First-principles data

1. MnN [P63mc], +1% equibiaxial strain in (0001): GGA-PBEsol calculated bandgap 0.00 eV
2. rock-salt RbBr [Fm-3m]: GW (G0W0 from PBE) calculated bandgap 6.78 eV [lab value: band gap 7.2 eV]